First-principles data

HfMnO2Br2 (space group Pmm2) was studied in vdW-DF-C09, where its largest atomic spin magnetic moment equals 4.483 μB.
GdH3O3 (space group P6_3/m) ((0001) in-plane biaxial strain of +1%) was studied in DFT (PBE), where its largest atomic spin magnetic moment equals 6.793 μB, its E_strained − E_unstrained equals 0.282 meV per atom and its mean in-plane normal stress in the tension-positive convention equals 0.931 GPa.
CeLaBr6 (space group P-6) (+2% strain along the [11-20] axis, no transverse cell relaxation) was studied in DFT (PBE), where its largest atomic spin magnetic moment equals 0.959 μB, its E_strained − E_unstrained equals 1.006 meV per atom and its uniaxial stress (tension positive) equals 0.571 GPa.
Within DFT (PBE), IrRuNa4O6 (space group C2) (under 4 GPa pressure) is found to have a largest atomic spin magnetic moment of 1.506 μB.
manganese diselenide (space group Pa-3) was studied in HSE06 hybrid DFT, where its largest atomic spin magnetic moment equals 1.192 μB. Experimentally, MnSe2 (pyrite, Pa-3) has an ordered moment of 5 μB (for Mn).
Within PBE+U, LiMnAsO4 (space group I-4) (+1.6% uniaxial strain along [001]) is found to have a largest atomic spin magnetic moment of 4.503 μB.
corundum divanadium trioxide (under 15 GPa pressure) was studied in PBE+rVV10L+U (remark: doubtful: differences from other cells or methods may come from unequal k-meshes, smearings or other settings), where its largest atomic spin magnetic moment equals 1.926 μB. Measurements on V2O3 (R-3c) at ambient pressure find an ordered moment of 1.2 μB (for V).
Tc2Fe2O7 (space group I4_1/amd) was studied in r2SCAN meta-GGA, where its largest atomic spin magnetic moment equals 3.860 μB.
Within DFT (PBEsol), MnCd2Te3 (space group Cm) is found to have a largest atomic spin magnetic moment of 4.016 μB.
Mn3SSe2 (space group C2/m) ((010) in-plane biaxial strain of +1.5%) was studied in LAK, where its largest atomic spin magnetic moment equals 4.320 μB.
Within PBEsol+U, KCrF3 (space group I4/mcm) is found to have a largest atomic spin magnetic moment of 3.916 μB. Measurements on KCrF3 (C2/m) find an ordered moment of 3.34 μB (for Cr, at 10 K, by neutron diffraction, on a polycrystal).
MnCs4As2Cl12 (space group R-3m) (uniaxial strain ε = +0.75% along [1-100]) was studied in DFT (PBEsol), where its largest atomic spin magnetic moment equals 4.202 μB, its E_strained − E_unstrained equals 0.125 meV per atom and its uniaxial stress (tension positive) equals 0.173 GPa.
V4CaK2O12 (space group P4/mmm) was studied in PBE+U, where its largest atomic spin magnetic moment equals 0.000 μB.
Within r2SCAN meta-GGA, LuSc2Mn3O9 (space group P63cm) is found to have a largest atomic spin magnetic moment of 3.660 μB.
Co2CdAs2O8 (space group Fddd) was studied in PBE+U, where its largest atomic spin magnetic moment equals 2.710 μB.
V2MgO4 (space group I4_1/amd) ((001) in-plane biaxial strain of +0.5%) was studied in DFT (PBEsol) (remark: doubtful: differences from other cells or methods may come from unequal k-meshes, smearings or other settings), where its largest atomic spin magnetic moment equals 1.264 μB. In experiments on unstrained V2MgO4 (I41/amd), the ordered moment is 0.7 μB (for V, neutron diffraction).